Computed values

compound  symmetry  system  experimental value  method  calculated E_gap [eV]
Mo2NbSe2Te4  P3m1  -  -  optPBE-vdW  0.00
AsBiCa2OSr2  I4mm  -3% biaxial strain in the (110) plane  -  r2SCAN  1.16
monoclinic Ag2CO3  -  +2% uniaxial strain along [001], other dimensions held  unstrained Ag2CO3 (monoclinic, P21/m): band gap = 2.36 eV (powder, UV-vis diffuse reflectance)  evGW@r2SCAN  2.94
CrMnMo2  Fm-3m  -  -  PBEsol  0.00